DFT results

Task: estimate the MACE-MPA-0 (machine-learned potential) result for AgFeClBr3 in #1.
Answer: volume 34.9 Å^3/atom

Task: estimate the PET-OMAD-S (machine-learned potential) result for PbNiBiF in #129 (+0.75% uniaxial deformation along [001]).
Answer: volume 20.1 Å^3/atom

Q: What does GGA-PBEsol give for AuNiSn in #189 (+0.8% equibiaxial strain in (11-20))?
A: The volume is 16.5 Å^3/atom.

Task: estimate the rigid-ion Morse (force field) result for BaAl4O7 in #15 (+1.2% uniaxial deformation along [001]).
Answer: volume 13.2 Å^3/atom

Q: What does r²SCAN give for In3GaPAs3 in P3m1 (+1.5% biaxial strain in the (0001) plane)?
A: The volume is 27.0 Å^3/atom.

Task: estimate the PET-OMAD-S (machine-learned potential) result for Au3Ni4In2 in #12 (-2% equibiaxial strain in (001)).
Answer: volume 14.2 Å^3/atom

Experimentally, TaSe2 (P63/mmc) has a volume of 21.58 Å³/atom (diffraction).
Q: What does r2SCAN+D3(BJ) give for 2H-TaSe2 in P63/mmc?
A: The volume is 22.3 Å^3/atom.

Task: estimate the SevenNet-0 (machine-learned potential) result for TmCuGe in #186 (-2.4% uniaxial deformation along [11-20]).
Answer: volume 18.3 Å^3/atom